DFT results

GGA-PBEsol run on CsTlAg2Br4 (I222) (remark: without LO-TO splitting) finished: highest zone-center phonon = 232 cm⁻¹
GGA-PBEsol run on YGa (Cmcm), +2% uniaxial strain along [100] finished: volume = 23.3 Å³ per atom; vs measured: unstrained YGa (Cmcm): volume 23.79 Å³/atom (diffraction)